| compound | space group | functional | elastic shear modulus [GPa] | Young modulus [GPa] | lab value |
|---|---|---|---|---|---|
| Nb5Fe3 | Cmmm | r2SCAN meta-GGA | 55 | 148 | - |
| LaMgInTe$_4$ | I-4 | r²SCAN+rVV10 | 17 | 44 | - |
| Ti$_6$Cr$_6$SnGe$_5$ | P2$_1$/m | r2SCAN meta-GGA | 70 | 174 | - |
| V2O3 | Pbca | r²SCAN+U | 96 | 251 | V2O3 (α-Al2O3 type (trigonal), R-3c): shear modulus = 81.2 GPa (single crystal, 298 K, Hill average, ultrasonic pulse) |
| RuCuZn2 | Fm-3m | r2SCAN meta-GGA | 61.8 | 166 | - |
| strontium difluoride (SrF$_2$) | P6$_3$mc | r2SCAN meta-GGA | 21 | 54 | SrF2 (Fm-3m): shear modulus = 35 GPa (298 K, ultrasonic pulse superposition), Young's modulus = 85 GPa (single crystal) |
| CoNiAs | Amm2 | r2SCAN meta-GGA | 52 | 141 | - |
| Zr$_3$SiO$_8$ | I-42m | r2SCAN meta-GGA | 40 | 114 | - |